First-principles data

We ran r²SCAN+rVV10 on In₃GaSe₃S in P3m1 and found that its theoretical electronic band gap is 0.93 eV. When Rb₃CsCl₃I in Pm3̄m (+2% [110] uniaxial strain) is calculated with HSE06@PBE, the theoretical electronic band gap is 5.36 eV. When BiSbSe₃ in Cm is calculated with PBE+D3(BJ), the theoretical electronic band gap is 0.00 eV. We ran GGA-PBEsol on VPdGe in P4/nmm and found that its theoretical electronic band gap is 0.00 eV. We ran GGA-PBEsol on Cd₂HgS₃ in Imm2 (-0.75% (001) biaxial strain) and found that its theoretical electronic band gap is 0.44 eV. When AlP2N3 in Fmm2 is calculated with LDA, the theoretical electronic band gap is 0.00 eV. We ran GGA-PBEsol on Ba2CaSn3O9 in P-3m1 and found that its theoretical electronic band gap is 1.12 eV. We ran HSE03 on AlInGa₂O₆ in R3 and found that its theoretical electronic band gap is 3.80 eV. When unstrained CdF2 (Fm-3m) is measured, the band gap is 8.0 eV (approximate). When fluorite CdF2 in Fm-3m (+2% biaxial strain in the (111) plane) is calculated with PW91, the theoretical electronic band gap is 2.82 eV. When PbCdS₂ in P3m1 is calculated with HSE, the theoretical electronic band gap is 1.91 eV. When SnGeS2 in Pmc21 (on the lattice of PbGeS2) is calculated with r²SCAN+rVV10, the theoretical electronic band gap is 1.22 eV. We ran GGA-PBE on CdMgSeTe in P4/mmm (lattice parameters set to HgMgSeTe values) and found that its theoretical electronic band gap is 0.00 eV. When Pb₃ZrO₅ in I4/mcm is calculated with RPBE+U, the theoretical electronic band gap is 1.57 eV. When Sc₂F₃Br₃ in R3 is calculated with HSE, the theoretical electronic band gap is 4.46 eV. In the lab, Cu2HgI4 (I-42m) shows a band gap of 1.96 eV (film, optical measurement). We ran HSE on beta-cuprous mercuric iodide in I4̄2m (+2.4% [110] uniaxial strain) and found that its theoretical electronic band gap is 1.73 eV. We ran GGA-PBE on HfZrS₄ in P2/m (+2% (100) biaxial strain) and found that its theoretical electronic band gap is 0.82 eV. We ran rev-vdW-DF2 on CuFeSeTe in Pmm2 (-1.6% (001) biaxial strain) and found that its theoretical electronic band gap is 0.00 eV. We ran GGA-PBE on SrTl in Pm3̄m (+2.4% biaxial (001) strain at constant perpendicular cell length) and found that its theoretical electronic band gap is 0.00 eV. In experiments on unstrained Ag3Sn (Pmmn), the band gap is 0 eV (a metal, no gap). We ran MS2 on orthorhombic Ag₃Sn (+1.5% (001) biaxial strain) and found that its theoretical electronic band gap is 0.00 eV. When In₂Al₂P₃As in Amm2 is calculated with GGA-PBEsol, the theoretical electronic band gap is 1.18 eV. We ran PBE+D3(BJ) on a sheet of CdBr2 and found that its theoretical electronic band gap is 3.28 eV. We ran r²SCAN+rVV10 on Ge₂Al₂Te₅ in P3̄m1 and found that its theoretical electronic band gap is 0.00 eV. We ran GLLB-SC on ScGe₂SbSe₅ in P3m1 and found that its theoretical electronic band gap is 1.00 eV. We ran GGA-PBE on HfTi2VS8 in Pmmm (-2% biaxial strain in the (100) plane) and found that its theoretical electronic band gap is 0.00 eV. We ran rVV10 on GeBi₃InTe₇ in P3m1 (under 3 GPa pressure) (remark: doubtful: the gap is so narrow that the bands may be crossed or inverted) and found that its theoretical electronic band gap is 0.06 eV. We ran LDA on CuSnAl₂S₅ in P3m1 (lattice parameters set to CuGeAl₂S₅ values) and found that its theoretical electronic band gap is 0.00 eV. When RbPb₂PBr₂ in P6̄m2 (-2% (0001) biaxial strain) is calculated with r²SCAN, the theoretical electronic band gap is 0.39 eV. When RbBr (NaCl structure, Fm-3m) is measured, the band gap is 7.2 eV. When rubidium bromide (RbBr) in Pm3̄m is calculated with GGA-PBE, the theoretical electronic band gap is 3.85 eV. When Pb₅S₂Se₃ in R3̄m is calculated with PW91, the theoretical electronic band gap is 0.44 eV. We ran LDA on ZrW₂Mo in P2/m (+3% shear deformation between [001] and [010]) and found that its theoretical electronic band gap is 0.00 eV. When FeIrMn₂ in Fm3̄m (uniaxial strain ∥ [001]: +1%, transverse dimensions constant) is calculated with GGA-PBEsol, the theoretical electronic band gap is 0.00 eV. When HfTi2NiSi4 in Pm (at 15 GPa) is calculated with GGA-PBEsol, the theoretical electronic band gap is 0.00 eV.